{"formula": "CaSn₂ZnO₄", "sg": "I4mm, tetragonal", "case": "(001) plane strained biaxially by -2%", "xc": "PBE+D3(BJ)", "lattice strain Δd/d0 of the (001) planes [%]": 2.565}
{"formula": "CdSc2SnO6", "sg": "P-6m2", "xc": "DFT (r2SCAN)", "volume [Å^3/atom]": 13.3}
{"formula": "Al₃As₂Sb", "sg": "Imm2, orthorhombic", "xc": "PET-MAD-S 1.6 (machine-learned potential)", "formation enthalpy [eV/atom]": -0.47}
{"formula": "vacancy-ordered double perovskite Cs₂SnCl₆", "experiment": "highest zone-centre phonon = 308 cm⁻¹ (vacancy-ordered double perovskite, powder, Raman spectroscopy)", "xc": "DFT-LDA", "remark": "without LO-TO splitting", "highest-frequency Γ mode without LO–TO splitting [cm-1]": 291}
{"formula": "Ru₂PtNi₂Si₁₀", "sg": "R3m, rhombohedral", "xc": "DFT (PBEsol)", "formation enthalpy [eV/atom]": -0.44}
{"formula": "HfNbSi₄", "sg": "F222, orthorhombic", "xc": "DFT (PBE)", "density of states within about 0.2 eV of the Fermi energy [states/eV per atom]": 0.228}
{"formula": "Ag₄In₇Sn", "sg": "P4̄3m, cubic", "xc": "DFT-LDA", "lowest optical phonon frequency at Γ (imaginary shown as negative) [cm-1]": 50.86}
{"formula": "TlBi2", "sg": "P6/mmm", "xc": "DFT (PBE)", "volume [Å^3/atom]": 32.6}
{"formula": "MoP", "sg": "P-6m2", "case": "-2.4% uniaxial strain along [0001], other dimensions held", "xc": "DFT-LDA", "density of states within about 0.2 eV of the Fermi energy [states/eV per atom]": 0.387, "⟨vF⟩ [10⁵ m/s]": 6.288, "E(ε) − E(0) [meV/atom]": 14.37, "axial stress under uniaxial loading (tensile positive) [GPa]": -13.76}
{"formula": "CdTiH₃F₃", "sg": "Pmmm, orthorhombic", "case": "uniaxial strain ∥ [010]: -1.2%", "xc": "revPBE", "density of states within about 0.2 eV of the Fermi energy [states/eV per atom]": 0.114, "spin polarisation near the Fermi level [%]": 70.72, "largest local spin magnetic moment μ_spin [Bohr magnetons]": 0.379}
{"formula": "MgPdO₂", "sg": "R3̄m, rhombohedral", "case": "lattice fixed to that of MgNiO₂", "xc": "DFT (PBEsol)", "mean NN distance [Å]": 2.044, "mean distance d_avg of the 6 nearest atoms from the Pd site [Å]": 2.186}
{"formula": "SbBN2", "sg": "C2/m", "case": "-1.2% biaxial strain in the (100) plane", "xc": "B3LYP", "computed Eg^dir [eV]": 1.798}